DFT results

Compound	Symmetry	System	Method	Result	lab value
wurtzite boron monophosphide	-	Si incorporated on the P sublattice (Si_P), site fraction 1/18	SCAN	calculated widest gap near the Fermi level 1.053 eV; calculated gap between filled and empty levels 0.000 eV	undoped BP (F-43m): band gap = 2.2 eV (powder, optical spectroscopy)
Ge3Si3C2(11-20) surface	P3m1	t_film = 8.4 Å	GGA-PBE	density of states within about 0.2 eV of the Fermi level 0.252 states/eV per atom	-
BaSrTi2O6	Pm	Fe substituting for Ti, 1 in 8	optB88-vdW+U	net spin moment of the cell 2 μB; largest spin moment on one atom 1.988 μB	-
SnSi3H	-	2D sheet, H → F in the outermost H layer	HSE03	calculated smallest direct gap 1.191 eV	-